WC-type ZrS: theory against experiment

### Lattice constant a
| source | value | notes |
|---|---|---|
| GGA-PBEsol | 3.413 Å | calculated |
| GGA-PBE | 3.453 Å | calculated |
| r²SCAN | 3.456 Å | calculated |
| measured | 3.446 Å | powder |

### Lattice constant c
| source | value | notes |
|---|---|---|
| r²SCAN | 3.462 Å | calculated |
| GGA-PBEsol | 3.428 Å | calculated |
| GGA-PBE | 3.462 Å | calculated |
| measured | 3.445 Å | powder |